ordered Ga$_{0.625}$Al$_{0.375}$As$_{0.125}$Sb$_{0.875}$ in Pmm2, no. 25, neutral gallium vacancy (site 2 of 3), calculated in a cell of 32 atoms by HSE06 hybrid DFT => theoretical maximum gap around the Fermi energy 0.582 eV, theoretical HOMO-LUMO gap 0.000 eV
MgZn$_{2}$O$_{3}$ in I4/mmm, no. 139 by SG4 => theoretical maximum gap around the Fermi energy 1.460 eV, theoretical HOMO-LUMO gap 1.460 eV [experiment: MgZn2O3 (alloy, P63mc): band gap = 3.99 eV (film, optical transmission)]
ε-molybdenum trioxide, substitutional bismuth on the molybdenum site, 12.5% Bi doping by DFT-LDA (remark: doubtful) => theoretical maximum gap around the Fermi energy 1.332 eV [experiment: undoped MoO3 (orthorhombic layered, Pnma): band gap = 3.0 eV]
Y$_{2}$C$_{3}$N$_{6}$ in C2/m, no. 12, substitutional tin on the yttrium site, sublattice concentration 1/6 by DFT (PBEsol) => theoretical maximum gap around the Fermi energy 1.340 eV, theoretical HOMO-LUMO gap 0.000 eV
ZnAl$_{4}$GeN$_{6}$ in Cm, no. 8, neutral nitrogen vacancy (site 3 of 4), calculated in a cell of 36 atoms by r2SCAN+rVV10 => theoretical maximum gap around the Fermi energy 1.841 eV, theoretical HOMO-LUMO gap 0.761 eV
ordered Sn$_{0.5}$Ge$_{0.5}$Se$_{0.125}$Te$_{0.875}$ in P1, no. 1, neutral selenium-on-germanium antisite (site 1 of 4), calculated in a cell of 32 atoms by HSE06 hybrid DFT => theoretical maximum gap around the Fermi energy 0.335 eV, theoretical HOMO-LUMO gap 0.000 eV
rhombohedral BaTiO3 in R3m by r2SCAN50 => theoretical maximum gap around the Fermi energy 7.314 eV, theoretical HOMO-LUMO gap 7.314 eV [experiment: BaTiO3 (P4mm): band gap = 3.4 eV]
ordered InSe$_{0.75}$S$_{0.25}$ in Pm, no. 6 by HSE06+D3(BJ) => theoretical maximum gap around the Fermi energy 1.279 eV, theoretical HOMO-LUMO gap 1.279 eV